Calculations on Cd<sub>5</sub>Hg<sub>2</sub>S<sub>6</sub>Se (space group #44) (+1% strain applied along the [100] axis) with PET-OMat-S (machine-learned potential) yield a mean atomic volume of 27.0 Å3/atom.
Calculations on LaScNi2Sn2 (space group P-3m1) with LDA yield a mean atomic volume of 19.8 Å3/atom.
With GGA-PBEsol, we obtain for AlPS4 (space group I-4) a mean atomic volume of 21.9 Å3/atom. In experiments on AlPS4 (P222), the volume is 23.99 Å³/atom (diffraction).
With EAM (force field), we obtain for TaAgAl (space group #74) a mean atomic volume of 17.4 Å3/atom.
With GGA-PBEsol, we obtain for Ti2Co3Al (space group P4/mmm) a mean atomic volume of 12.3 Å3/atom.
Calculations on RbCl<sub>2</sub> (space group #139) with PBEsol+D4 yield a mean atomic volume of 32.7 Å3/atom.
With HSE, we obtain for KCd2InSe4 (space group I-42m) (remark: doubtful: it relaxed to a cell whose proportions differ from the given one's by over 8%) a mean atomic volume of 31.7 Å3/atom.
Calculations on ZrGaTl<sub>2</sub> (space group #139) with HSE yield a mean atomic volume of 21.7 Å3/atom.
Calculations on BaSr3Pd (space group I4mm) with GGA-PBEsol yield a mean atomic volume of 44.8 Å3/atom.
With r²SCAN, we obtain for In<sub>3</sub>AlN<sub>4</sub> (space group #160) a mean atomic volume of 14.3 Å3/atom.
With LDA, we obtain for PdAuZn (space group I4mm) (+0.75% biaxial strain in the (001) plane) a mean atomic volume of 14.5 Å3/atom.
With GGA-PBEsol, we obtain for IrCoLuGe₂ (space group I4̄m2) a mean atomic volume of 16.0 Å3/atom.
With r²SCAN, we obtain for BaMg<sub>2</sub>Bi<sub>2</sub>O<sub>8</sub> (space group #148) a mean atomic volume of 14.7 Å3/atom.
Calculations on CaGa<sub>2</sub>SiP<sub>3</sub>N (space group #8) with r²SCAN yield a mean atomic volume of 18.4 Å3/atom.
Calculations on Ta<sub>3</sub>GaB<sub>3</sub> (space group #44) with GAM (remark: doubtful: it relaxed to a cell whose proportions differ from the given one's by over 8%) yield a mean atomic volume of 11.6 Å3/atom.
Calculations on HfZr<sub>2</sub>NbN<sub>4</sub> (space group #25) with r²SCAN yield a mean atomic volume of 11.6 Å3/atom.